Formula; Space group; System; Theory; Remark; Average volume per atom [Å³/atom]; expt.
PdNiAg2; Pmmm; no spin; PBE; -; 15.4; -
Ir3CoAl6; P3m1; -; PET-OMat-S (machine-learned potential); -; 15.3; -
RuCoAl2; Fm-3m; -0.8% uniaxial strain along [111]; PBE; -; 12.6; -
InGa2As2Sb; P3m1; +1.5% biaxial strain in the (0001) plane; PBEsol; -; 27.1; -
GaAlNSb; Pmm2; -; PET-OMAD-S (machine-learned potential); -; 18.2; -
RuCoIrPtSi8; Pmm2; -1.2% biaxial strain in the (001) plane; r2SCAN; -; 14.5; -
Li2PbNAs; P4/mmm; -; rSCAN; -; 16.0; -
LuAgNF; R3m; -; PBE+D3(BJ); -; 14.9; -
Ti3SnS8; P-4m2; -; SevenNet-0 (machine-learned potential); -; 19.0; -
TiSSe; P3m1; -; PBE+D3(BJ); -; 19.4; -
LaYAl2O6; R32; -1.2% biaxial strain in the (0001) plane; PET-OMat-S (machine-learned potential); -; 10.6; -
W3VS8; Pmm2; -; PBE+D3(BJ); -; 17.1; -
delta-TaN; Fm-3m; -; AM05; -; 10.4; TaN (P6/mmm): volume = 11.28 Å³/atom (diffraction)
TiO2 (titania); Fd-3m; at 4.5 GPa; MACE-MPA-0 (machine-learned potential); -; 23.6; TiO2 (P42/mnm) at ambient pressure: volume = 10.39 Å³/atom (300 K, diffraction)
alpha-cristobalite SiO2; P41212; +1% biaxial strain in the (100) plane; PET-OMat-S (machine-learned potential); -; 15.6; unstrained SiO2 (P41212): volume = 14.36 Å³/atom (301 K, diffraction)
Rb2MgZnF6; P4/mmm; -0.75% biaxial strain in the (001) plane; PBEsol; -; 13.5; -
SnSiGe2; R3m; -1% biaxial strain in the (10-10) plane; PET-OMat-S (machine-learned potential); -; 25.5; -
4H-germanium; -; -2% biaxial strain in the (0001) plane; PBEsol; -; 22.2; unstrained Ge (Fd-3m): volume = 22.63 Å³/atom (diffraction)
InAl3O6; Cm; +1% biaxial strain in the (001) plane; PBE; -; 11.0; -
Al2TeS; Fmmm; -; SevenNet-0 (machine-learned potential); doubtful: it relaxed to a cell whose proportions differ from the given one's by over 8%; 25.4; -
hexagonal LaBr3; P63/m; -; PET-MAD-S 1.6 (machine-learned potential); -; 31.5; volume = 30.98 Å³/atom (diffraction)
SnReS2Se2; P3m1; -; rev-vdW-DF2; -; 21.5; -
FeLa2BiO6; R-3; +0.8% uniaxial strain along [1-100]; r2SCAN; -; 14.5; -
Pb2SnTiO6; P4mm; -4.5% biaxial strain in the (001) plane; PBEsol; -; 13.8; -